First-principles data

| compound | space group | case | method | remark | result | observed |
|---|---|---|---|---|---|---|
| nickel orthosilicate spinel | - | +1.6% (110) biaxial strain | SevenNet-0 (machine-learned potential) | without LO-TO splitting | ω_max(Γ) 771 cm-1 | unstrained Ni2SiO4 (spinel, Fd-3m): highest zone-centre phonon = 849 cm⁻¹ (Raman) |
| Sc3Ru2Zn | P4/mmm | - | optPBE-vdW | - | average DOS within approximately ±0.2 eV of the Fermi level 0.654 states/eV per atom | - |
| Na2CsNbO4 | I-42m | -2% biaxial strain in the (001) plane | vdW-DF3-opt2 | - | calculated bandgap 3.85 eV | - |
| thiogallate-type cadmium aluminum selenide | - | - | PET-OMat-S (machine-learned potential) | - | lowest optical-branch frequency at the BZ center (negative for an imaginary mode) 63.00 cm-1 | - |